BeLiSb (space group P63mc) by HSE → calculated band-gap energy 1.50 eV
TlInSe2 (space group C2/c) by r²SCAN+rVV10 → average volume per atom 30.0 Å^3/atom; vs experiment: TlInSe2 (I4/mcm): volume 27.90 Å³/atom (diffraction)
Sn2AgRh5 (space group P4/mmm) by r²SCAN → average volume per atom 15.6 Å^3/atom
Bi12PdTa3O27F (space group P1), (1-10) surface by r²SCAN (remark: may be polar) → surface energy σ 0.66 J/m²
Sn2Zn3Ni2 (space group P63/mmc), (10-11) facet, spin-paired calculation by r²SCAN (remark: perhaps lowered by a distortion) → surface energy σ 0.85 J/m²
Fe2Ni11O14 (space group Pmma) by HSE → E_f -1.52 eV per atom
HfSrGeO5 (space group C2/c) by r²SCAN → shear modulus of elasticity 49 GPa, modulus of elasticity 129 GPa
AlGa2InO6 (space group Pna21) by r²SCAN → incompressibility 186 GPa
WRb8P4 (space group Fd-3m) by r²SCAN+rVV10, with faces that a learned potential relaxed and DFT didn't → formation energy of a 5 nm nanoparticle from MLIP-relaxed slabs (no DFT relaxation) -0.324 eV per atom
Mg3B14C6N8 (space group P-3) by r²SCAN → density 2.31 g/cm³, decomposition energy ΔEd (compound minus competing phases) 106 meV/atom, atomization energy per atom 6.39 eV per atom
HgPd8K3 (space group R3m), hydrogen interstitial defect by BEEF-vdW → single-atom hydrogen binding energy in the host 0.40 eV, relaxation volume of one H interstitial 6.1 Å³, net cell magnetic moment change ΔM for one added H atom 0.00 μB
ZnSrO2 (space group Pnma), (1 0 1) facet by r²SCAN → non-dissociative H2 adsorption energy E_ads with the chosen functional -0.10 eV